Simulation summary

| Formula | Symmetry | Case | Method | Remark | Result | measured |
|---|---|---|---|---|---|---|
| GdYGe2 | Amm2 | +0.5% biaxial strain in the (100) plane | PET-OMat-S (machine-learned potential) | - | energy relative to the unstrained cell 0.516 meV/atom; mean in-plane stress, positive in tension 0.696 GPa | - |
| VRuSi | No. 216 | - | DFT-PBEsol | - | elastic constant C44 46.78 GPa; Drude plasma energy (mean over directions) 4.330 eV; resistivity times mean free path, ρλ (mean over directions) 7.439 10⁻¹⁶ Ω m²; Poisson's ratio (Hill average) 0.409; longitudinal speed of sound in a polycrystal 6.162 km/s; transverse speed of sound in a polycrystal 2.418 km/s | - |
| PbSrTi2O6 | No. 25 | on the lattice of BaSrTi2O6 | PBEsol0 | - | calculated smallest direct gap 4.245 eV | - |
| GeC | No. 156 | -4.5% biaxial strain in the (0001) plane | DFT-PBEsol | - | lowest optical phonon at the zone centre (negative if imaginary) 56.47 cm⁻¹; mean electronic relative permittivity 7.744; long-wavelength refractive index (mean over directions) 2.783; birefringence (extraordinary less ordinary index) 0.174 | - |
| Pt3Te2 | - | freestanding sheet, +1% biaxial strain in its plane | PET-OMat-S (machine-learned potential) | - | lowest optical phonon at the zone centre (negative if imaginary) -29.51 cm⁻¹ | - |
| Pb2SnS2Se | No. 44 | - | DFT-PBEsol | - | longest distance from S to its first shell of neighbours 2.967 Å | - |
| Zn4SnSiO8 | No. 82 | -1% biaxial strain in the (110) plane | rigid-ion Morse (force field) | - | lowest optical phonon at the zone centre (negative if imaginary) 92.02 cm⁻¹ | - |
| Eu2Cu3As4 | Ibam | - | PBE+U | - | largest spin moment on one atom 6.710 μB | - |
| ScB5N6 | No. 38 | on the lattice of AlB5N6 | GFN1-xTB (tight binding) | doubtful: it relaxed to a cell whose proportions differ from the given one's by over 8% | hole mass (harmonic mean over directions) 4.338 m_e | - |
| CuPbF6 | No. 2 | - | DFT-PBEsol | - | volume 14.7 Å³/atom | - |
| FePt2Mn | Pmmm | -3% uniaxial strain along [010] | DFT-PBEsol | - | longest distance from Pt to its first shell of neighbours 2.785 Å; mean transverse strain 1.214 % | - |
| CoPt2Ni | Pmmm | - | MACE-MPA-0 (machine-learned potential) | - | shear modulus (Hill average) 97.00 GPa; Young's modulus (Hill average) 255.2 GPa; Poisson's ratio (Hill average) 0.315; longitudinal speed of sound in a polycrystal 4.801 km/s; transverse speed of sound in a polycrystal 2.494 km/s; elastic Debye temperature 348.8 K | - |
| Li2ZrMoO6 | No. 148 | - | DFT (LDA) | - | calculated smallest direct gap 2.372 eV | - |
| hcp Ir | - | - | optB88-vdW | doubtful | mean Fermi velocity 5.084 10⁵ m/s | - |
| AgVF5 | No. 62 | - | PBE+U | - | largest spin moment on one atom 0.990 μB | - |
| Nb2CAs MAX phase | - | -1.5% biaxial strain in the (0001) plane | DFT-PBEsol | - | volume 13.8 Å³/atom | - |
| InGaAlAs3 | Cm | -1% uniaxial strain along [001] | HSE06@PBE | - | calculated smallest direct gap 1.329 eV | - |
| Ge3S2Se | Immm | - | PET-OMat-S (machine-learned potential) | - | formation energy -0.20 eV/atom | - |
| CrPt3Si4 | No. 146 | - | PET-OMat-S (machine-learned potential) | - | bulk modulus 187 GPa | - |
| Mn3InC | Pm-3m | spins alternating (111) planes | AM05 | - | volume 11.6 Å³/atom | - |
| FePt | No. 221 | - | DFT-PBEsol | not the ground state | magnetic moment 1.70 μB/atom | FePt (P4/mmm): saturation moment per atom = 1.7 μB (magnetization) |
| stishovite (SiO2) | - | +2.4% uniaxial strain along [110] | HSE06@PBE | - | calculated band gap 6.93 eV | unstrained SiO2 (P42/mnm): optical gap = 8.75 eV (single crystal, 290 K, optical absorption threshold) |
| Pt2AuAg | P2/m | - | MACE-MPA-0 (machine-learned potential) | - | formation energy -0.02 eV/atom | - |
| YGe2SbTe5 | No. 156 | +1.6% uniaxial strain along [0001] | rev-vdW-DF2 | - | mean transverse strain -0.400 % | - |